First-principles data

Na2HfWO6 (R-3) by DFT (PBEsol) → ΔHf -2.57 eV atom⁻¹
Ca2 Cu3 Y1 (P4/mmm) by optB88-vdW → ΔHf -0.22 eV atom⁻¹
Cd2 Hf1 O4 (C2/m), +2.25% biaxial strain parallel to (001) by PET-MAD-S 1.6 (machine-learned potential) → lowest zone-center optical phonon frequency (negative if imaginary) 56.92 cm^-1
Pd4 W1 (I4/m) by MACE-MPA-0 (machine-learned potential) → lowest zone-center optical phonon frequency (negative if imaginary) 95.11 cm^-1
Cu1 Pd2 Sn1 (P4/mmm) by HSE06 hybrid DFT → ΔHf -0.52 eV atom⁻¹
Al2 Mg6 N1 (Fm3̄m), in the Mg₆Ga₂N lattice by WC → DOS within ~0.2 eV of EF 0.436 states/eV per atom
Ba2 F2 Fe2 O1 Se2 (I4/mmm) by optB88-vdW → volume 19.0 Å³/atom; vs observed: volume 19.08 Å³/atom (293 K, diffraction)
Mg1 Pd1 Pt1 Sn1 (Pmmm) by DFT (PBEsol) → volume 16.6 Å³/atom
B6 Hf2 Zr1 (P6/mmm) by mBEEF → calculated bandgap energy 0.00 eV
Cd1 Se5 Zn4 (I4̄m2) by r2SCAN+rVV10 → ΔHf -0.80 eV atom⁻¹
PtSO4 (I-4) by DFT (PBEsol) → volume 12.2 Å³/atom
Nb1 Si1 Ti1 (P4/nmm) by DFT (PBEsol) → lowest zone-center optical phonon frequency (negative if imaginary) 140.2 cm^-1
Al1 Ga1 In2 Te4 (I4̄2m) by HISS (remark: without LO-TO splitting) → highest Γ-point phonon frequency 329 cm^-1
Pb1 S1 Se1 Sn1 (C2/m) by DFT (PBEsol) (remark: without LO-TO splitting) → highest Γ-point phonon frequency 200 cm^-1
In2 Mg1 P2 (P6₃/mmc) by PET-OMat-S (machine-learned potential) → bulk modulus K 54 GPa
RuAl2 (Fddd), -0.75% uniaxial strain along [010] by HSE06 hybrid DFT → a-axis length 4.697 Å, lattice constant b 7.906 Å, cell parameter along the c axis 8.762 Å, ρ 6.330 g cm⁻³, mean NN distance 2.562 Å, shortest Al–neighbor distance in the first coordination shell 2.562 Å; vs observed: RuAl2 (Fddd): a = 4.715 Å (on the paper's own axes); unstrained RuAl2 (Fddd): density 6.206 g/cm³ (X-ray)